PBEsol run on Ge5Si3 (P3m1, No. 156), Bi_{Ge} center (site 4 of 5), site fraction 1/45 (remark: doubtful: it includes the strain energy of another functional's geometry) finished: energy of substitution = 1.33 eV
PBE run on CsGeCl3 (R3m, No. 160) finished: mean atomic volume = 33.4 Å3/atom
PBE run on CdZn4Se5 (I-4m2) finished: computed energy gap = 0.93 eV [measured: Cd0.2Zn0.8Se (alloy, zincblende, F-43m): band gap = 2.37 eV (film, 300 K, spectroscopic ellipsometry)]
HSEsol run on SnSi4C5 (P3m1) finished: computed maximum bandgap in the neighbourhood of the Fermi energy = 1.654 eV, computed E_gap (HOMO-LUMO) = 1.654 eV
PBEsol run on Cd2ZnTe3 (Imm2, No. 44), (100) face, film thickness 4.5 Å finished: ionization energy = 5.36 eV
LDA run on AuCuSb2 (P-3m1, No. 164), (10-10) face, film thickness 3.7 Å (remark: doubtful) finished: density of states within about 0.2 eV of the Fermi energy = 0.232 states/eV per atom
PBE run on δ-WN (P-6m2), (11-20) surface, 10.0 Å film finished: average nearest-neighbor distance ⟨d_NN⟩ = 2.155 Å, separation of the film's two opposite outermost atomic planes = 8.477 Å, separation of the closest pair of atoms = 2.108 Å
MS2 run on TaSiC2 (R3m), P substituting for C (next to 3 Si and 1 Ta), 1 in 14 (remark: doubtful: it includes the strain energy of another functional's geometry) finished: energy of substitution = -0.49 eV
PBE run on ScTaGa2Si2 (C2), (100) surface, 4.5 Å film finished: density of states within about 0.2 eV of the Fermi energy = 0.770 states/eV per atom
PBE run on Al4PAs3 (Amm2), Sn substituting for Al (next to 2 As and 2 P), 1 in 32 finished: computed maximum bandgap in the neighbourhood of the Fermi energy = 1.333 eV, computed E_gap (HOMO-LUMO) = 0.000 eV
PBEsol run on Ti2MnCo (P4/mmm, No. 123) finished: min. optical phonon freq. at Γ (imag. as negative) = 146.6 cm^-1
PBEsol run on ε-ZrH2 (I4/mmm, No. 139), V_{Zr} (q = 0) center, simulation box of 24 atoms finished: density of states within about 0.4 eV of the Fermi energy = 0.245 states/eV per atom
PBE run on L1₁-ordered PtCu, (11-20) face, film thickness 6.8 Å finished: average nearest-neighbor distance ⟨d_NN⟩ = 2.594 Å, separation of the film's two opposite outermost atomic planes = 5.274 Å, separation of the closest pair of atoms = 2.578 Å
PW91 run on C54 TiSi2 (Fddd), (001) surface, 10.6 Å film finished: density of states within about 0.2 eV of the Fermi energy = 0.569 states/eV per atom
LDA run on Hf4TiN5 (R-3m, No. 166), C_{N} center (site 3 of 3), doped with 6.67% carbon finished: density of states within about 0.4 eV of the Fermi energy = 0.321 states/eV per atom
PBE run on Rh (Fm-3m, No. 225), (111) face, film thickness 8.7 Å finished: γ_surf = 1.99 J/m^2
PBE run on Ca3PCl3 (Pm-3m, No. 221) finished: a = 5.713 Å [measured: a = 5.683 Å (diffraction)]
PBE run on LiCuO (I4/mmm, No. 139), (100) face, film thickness 8.5 Å finished: average nearest-neighbor distance ⟨d_NN⟩ = 1.868 Å, separation of the film's two opposite outermost atomic planes = 7.884 Å, separation of the closest pair of atoms = 1.837 Å
rSCAN run on Si2GeC (P-4m2, No. 115) finished: computed energy gap = 0.00 eV
PBEsol run on hexagonal TiB2, (11-20) face, film thickness 7.5 Å finished: γ_surf = 4.41 J/m^2
PBE run on Al3N2As (Imm2, No. 44), (100) face, film thickness 9.9 Å finished: ionization energy = 5.16 eV
PW91 run on WC-type NbN (P-6m2), (11-20) surface, 8.9 Å film finished: E_vac − E_F = 4.11 eV [measured: NbN (phase not stated): work function = 3.92 eV]
PBE+D3(BJ) run on InSbSe3 (C2/m), sheet, 2 layers finished: cleavage energy = 0.41 J/m^2
PBEsol run on In3GaAlSb5 (R3m, No. 160), (11-20) face, film thickness 4.5 Å finished: EA = 3.78 eV
PBEsol run on B2 CaCd (Pm-3m), (110) surface, 8.0 Å film finished: E_vac − E_F = 3.25 eV
PBE run on SnSi5Ge6 (Pm, No. 6), V_{Ge} (q = 0) center (site 5 of 6), simulation box of 24 atoms (remark: doubtful) finished: total spin moment per cell = 0.355 μ_B, maximum atom-resolved spin moment = 0.026 μ_B
optB88-vdW run on FePt2Ni (Pmmm, No. 47), (110) face, film thickness 6.5 Å finished: E_vac − E_F = 5.20 eV
PBE run on Co4HfZrSiGe3 (Amm2, No. 38) finished: density of states within about 0.4 eV of the Fermi energy = 0.721 states/eV per atom, excess enthalpy over a mechanical mixture of Cmmm Co4HfZrSi4 and Cmmm Co4HfZrGe4 = 0.127 meV per atom
PBEsol run on Cs2BrI (P4/mmm) finished: formation enthalpy = -1.81 eV/atom
PBEsol run on AgAlSSe (Cc, No. 9), (010) face, film thickness 4.1 Å finished: average nearest-neighbor distance ⟨d_NN⟩ = 2.341 Å, separation of the film's two opposite outermost atomic planes = 3.307 Å, separation of the closest pair of atoms = 2.235 Å
PBE run on MoReS4 (Pm), sheet, 2 layers (remark: doubtful: the k-mesh, or the interpolation on it, may be too coarse) finished: density of states within about 0.2 eV of the Fermi energy = 0.494 states/eV per atom
PBEsol+D3(BJ) run on Sn2SSe3 (Pm), sheet, 1 layer (remark: doubtful) finished: EA = 5.34 eV